Calculated properties

Within r2SCAN, BiTiGeO6 (space group P-31c) is found to have a cell volume per atom of 12 Å³/atom.

Within r2SCAN, Ca8Pd2Zn (space group Cm) is found to have a cell volume per atom of 32 Å³/atom.

Within r²SCAN+U, InCrCl3 (space group Pm-3m) is found to have a cell volume per atom of 24 Å³/atom.

Within r2SCAN, CaAgSeF (space group P4/nmm) is found to have a cell volume per atom of 18 Å³/atom.

In the lab, LiSmP4O12 (C2/c) shows a volume of 12.56 Å³/atom (298 K, diffraction). LiSmP4O12 (space group C2/c) was studied in r2SCAN, where its cell volume per atom equals 13 Å³/atom.

Experiment gives Sn2IF3 (Cmcm) a volume of 22.97 Å³/atom (diffraction). Within r2SCAN, Sn2IF3 (space group C2221) is found to have a cell volume per atom of 23 Å³/atom.

SrAgScTe3 (space group Cmcm) was studied in r²SCAN+rVV10, where its cell volume per atom equals 29 Å³/atom.

Within r2SCAN, Hf2Rh2Au (space group P4/mbm) is found to have a cell volume per atom of 18 Å³/atom.

Within r²SCAN+U, NiMn3Cr2(PO4)6 (space group P1) is found to have a cell volume per atom of 12 Å³/atom.

In experiments on C6H15BrN2O4 (P21), the volume is 9.84 Å³/atom (299 K, diffraction). Within r²SCAN+rVV10, C6H15BrN2O4 (space group P2_1) is found to have a cell volume per atom of 9 Å³/atom.

ScAgIn (space group P-62m) was studied in r2SCAN, where its cell volume per atom equals 21 Å³/atom.

Y8CoCu2 (space group C2/m) was studied in r2SCAN, where its cell volume per atom equals 26 Å³/atom.

Ra4LaMn3O12 (space group R-3m) was studied in r²SCAN+U, where its cell volume per atom equals 15 Å³/atom.

When PbBi2Nb2O9 (Cmc21) is measured, the volume is 13.79 Å³/atom (diffraction). Within r2SCAN, Aurivillius-phase lead bismuth niobate (space group Cmc2_1) is found to have a cell volume per atom of 14 Å³/atom.

Within r2SCAN, BaCaMgSn2 (space group I-4m2) is found to have a cell volume per atom of 33 Å³/atom.

Within r²SCAN+rVV10, Na2TiSb2Se6 (space group C2/m) is found to have a cell volume per atom of 25 Å³/atom.

MnPdPt2 (space group I4/mmm) was studied in r2SCAN, where its cell volume per atom equals 15 Å³/atom.

Zr5Ga2Si2 (space group Cmce) was studied in r2SCAN, where its cell volume per atom equals 19 Å³/atom.

In experiments on NH4NaNi3(P2O7)2·2H2O (C2/c), the volume is 9.92 Å³/atom (diffraction). NH4NaNi3(P2O7)2·2H2O (space group C2/c) was studied in r²SCAN+U, where its cell volume per atom equals 10 Å³/atom.

Within r²SCAN+rVV10, CsLiThSe3 (space group Cmcm) is found to have a cell volume per atom of 31 Å³/atom.

Within r²SCAN+rVV10, Na2SrPaS4 (space group I-4m2) is found to have a cell volume per atom of 24 Å³/atom.

Ba3Np2O7 (space group I4/mmm) was studied in r2SCAN, where its cell volume per atom equals 18 Å³/atom.

Within r²SCAN+rVV10, C15H14BrCuN3O2 (space group P-1) is found to have a cell volume per atom of 11 Å³/atom.

Within r²SCAN+rVV10, PdCr2Te4 (space group Fd-3m) is found to have a cell volume per atom of 25 Å³/atom.